Calculated properties

Within BLYP, a 2D form of IrNi3Se8 is found to have a WF of 4.97 eV.
Within HSEsol, CaPd3Al2 (P6/mmm, no. 191) (remark: doubtful) is found to have a density of states within about 0.4 eV of the Fermi energy of 0.212 states/eV per atom.
The (110) surface of Pd2Au3Sn2 (C2/m) (9.8 Å film) was studied in HSE06 (remark: doubtful: it includes the strain energy of another functional's geometry), where its surface energy γ equals 0.85 J m⁻².
Within HSE06, the (010) Nb2VSe4 surface (C2/m, no. 12) (thickness t = 6.9 Å) (remark: not the ground state) is found to have a largest local spin magnetic moment μ_spin of 2.548 μ_B.
As measured, YTaO4 (P2/c) has an optical gap of 5.1 eV (at an unstated temperature, from absorption and luminescence, on a powder). An Ir dopant on a Ta site in M'-YTaO4 (P2/c, no. 13) (1/4 substitution) was studied in DD-r2SCANH (remark: doubtful), where its computed largest eigenvalue gap in the neighborhood of the Fermi level equals 2.462 eV.
Within GAM, a neutral vacancy on the Se sublattice (site 9 of 9) in Pt5SSe9 (P3m1, no. 156) (60 atoms per supercell) is found to have a density of states within about 0.4 eV of the Fermi energy of 0.261 states/eV per atom.
Within PBEsol, a Re dopant on a Si site (site 6 of 8) in 24R-SiC (4.17% Re doping) is found to have a largest local spin magnetic moment μ_spin of 0.377 μ_B.
Within HSE06+D3(BJ), BiInSb2Te6 (Cm, no. 8) is found to have a computed largest eigenvalue gap in the neighborhood of the Fermi level of 0.293 eV and a computed E_LUMO − E_HOMO of 0.293 eV.
A neutral O interstitial in La3MnGaS7 (P63) (24-atom cell, from the pure elements) was studied in LDA (remark: not the ground state; doubtful: it includes the strain energy of another functional's geometry), where its defect formation enthalpy ΔHf equals -1.30 eV.
Within MACE-MPA-0 (machine-learned potential), Ti3Cu4Ge2 (P-62m, no. 189) is found to have a lowest ω_opt(Γ) (< 0 if imaginary) of 90.89 cm-1.
Within TASK, Pb2HfTiO6 (Cm, no. 8) is found to have a computed largest eigenvalue gap in the neighborhood of the Fermi level of 3.753 eV and a computed E_LUMO − E_HOMO of 3.753 eV.
A (010) surface slab of Ti2Al (around 9 Å in thickness) was studied in r2SCAN, where its density of states within about 0.2 eV of the Fermi energy equals 1.125 states/eV per atom.